First-principles data

compound & space group & case & experimental value & theory & remark & result \\
\hline
Cu$_2$HgTiSe$_2$Te$_2$ & #42 & - & - & LDA & - & DOS within ~0.2 eV of E$_F$ 0.107 states/eV per atom \\
ordered CrSn$_{0.5}$Ge$_{1.5}$ & #38 & - & - & optB88-vdW & - & DOS within ~0.4 eV of E$_F$ 0.503 states/eV per atom; mixing energy relative to CrSn$_2$ and CrGe$_2$ in the I4/mmm structure 36.45 meV per atom \\
W$_2$GeP & #35 & - & - & PBEsol & - & DOS within ~0.4 eV of E$_F$ 0.349 states/eV per atom \\
Ba$_2$RuRhPb$_2$ & #115 & - & - & BEEF-vdW & - & formation enthalpy -0.23 eV atom⁻¹ \\
Ba$_3$In$_2$As$_2$P$_2$ & #5 & - & - & r2SCAN & - & mean atomic volume 31.6 Å³/atom \\
ordered GaSe$_{0.5}$S$_{0.5}$ & #160 & (0001) biaxial strain, ε$_∥$ = +2%, ε$_⊥$ = 0 & - & PET-OMAD-S+D3(BJ) (machine-learned potential) & - & ΔE vs. the undeformed cell 7.049 meV per atom; mean in-plane stress (negative in compression) 2.522 GPa \\
ScRh$_2$Ni & #123 & - & - & HSE06 & - & elastic Debye temperature θ$_D$ 424.0 K \\
GeIBr$_2$ & #12 & 8 GPa & - & rVV10 & - & mean atomic volume 27.3 Å³/atom \\
YScN$_2$ & #59 & -0.75% equibiaxial strain in (001) & - & N12 & - & mean atomic volume 12.5 Å³/atom \\
K2MoOF5 & I4mm & - & - & WC & - & maximum atom-resolved spin moment 0.831 μB \\
VCrB$_2$ & #38 & 5 GPa & - & HSE12s & - & DOS within ~0.2 eV of E$_F$ 0.317 states/eV per atom; ⟨v$_F$⟩ 5.153 10⁵ m/s \\
La$_2$PtCu & #38 & -2.4% equibiaxial strain in (100) & - & MACE-MPA-0 (machine-learned potential) & - & min. optical phonon freq. at Γ (imag. as negative) 63.76 1/cm \\
MgSnHg$_2$S$_4$ & #8 & - & - & PBEsol+D3(BJ) & - & DOS within ~0.2 eV of E$_F$ 0.081 states/eV per atom \\
Nb$_2$Pd & #129 & - & - & PET-OMAD-S (machine-learned potential) & - & mean atomic volume 16.6 Å³/atom \\
Sr$_4$TiSnO$_8$ & #12 & - & - & LDA+U & - & orientationally averaged electronic relative permittivity ε$_r$,∞ 4.310; long-wavelength index of refraction (isotropic average) 2.076 \\
InNbO$_4$ & #63 & - & InNbO4 (P2/c): volume = 11.96 Å³/atom (diffraction) & r2SCAN & - & mean atomic volume 14.8 Å³/atom \\
In$_3$GaS$_4$Te$_2$ & #8 & - & - & SevenNet-0 (machine-learned potential) & - & min. optical phonon freq. at Γ (imag. as negative) 15.01 1/cm \\
ZnO$_2$ & #205 & +1% equibiaxial strain in (001) & ZnO2 (Pa-3): band gap = 4.5 eV (nanostructure, optical measurement) & TASK & - & computed bandgap energy 3.62 eV \\
CuAlI4 & I-4 & - & - & PBEsol & - & min. optical phonon freq. at Γ (imag. as negative) 38.62 1/cm; orientationally averaged electronic relative permittivity ε$_r$,∞ 4.641; long-wavelength index of refraction (isotropic average) 2.154; linear birefringence (e-ray index minus o-ray index) 0.073 \\
TiPdAu & #107 & (110) biaxial strain, ε$_∥$ = -1.5%, ε$_⊥$ = 0 & - & PET-OMAD-S (machine-learned potential) & - & min. optical phonon freq. at Γ (imag. as negative) 141.3 1/cm \\
post-perovskite MgGeO$_3$ & - & - & - & revPBE0 & - & maximum zone-centre vibrational frequency of the computational cell 755.7 1/cm \\
TiTa$_7$ & #123 & - & - & HISS & - & computed bandgap energy 0.00 eV \\
W$_3$S$_8$O & #65 & 8 GPa & - & MACE-MPA-0 (machine-learned potential) & - & min. optical phonon freq. at Γ (imag. as negative) -361.8 1/cm \\
Hf$_2$TaTiN$_2$ & #38 & with the lattice vectors of Hf$_2$ZrTiN$_2$ & - & HSE06 & - & DOS within ~0.2 eV of E$_F$ 0.327 states/eV per atom \\
AgIn$_4$AlSe$_8$ & #111 & - & - & r2SCAN & - & hole conductivity effective mass (directional harmonic mean) 1.033 m_0 \\
Cd$_5$Mg$_3$Se$_4$Te$_4$ & #160 & - & - & HSEsol & - & computed direct gap E$_g$,dir 1.217 eV \\
CoPt$_4$Ni & #123 & +2.25% [100] uniaxial strain, lateral dimensions fixed & - & PBEsol & - & min. optical phonon freq. at Γ (imag. as negative) 64.32 1/cm \\
Ta$_4$AlW$_5$ & #123 & (001) biaxial strain, ε$_∥$ = +1%, ε$_⊥$ = 0 & - & SevenNet-0 (machine-learned potential) & without LO-TO splitting & top zone-centre optical mode 305 1/cm \\
Mg$_3$Ga$_2$O$_6$ & #160 & -2.4% equibiaxial strain in (0001) & - & evGW0@r2SCAN & - & computed bandgap energy 5.26 eV \\
FeCo$_4$Pd & #156 & - & - & EAM (force field) & - & mean atomic volume 11.9 Å³/atom \\
Mg$_2$SiGeO$_6$ & #12 & - & - & LDA & doubtful: it includes the strain energy of another functional's geometry & mixing energy relative to MgSiO$_3$ and MgGeO$_3$ in the Cmcm structure 9.544 meV per atom \\
BaFCl & #129 & - & - & HSE06 & - & min. optical phonon freq. at Γ (imag. as negative) 79.36 1/cm \\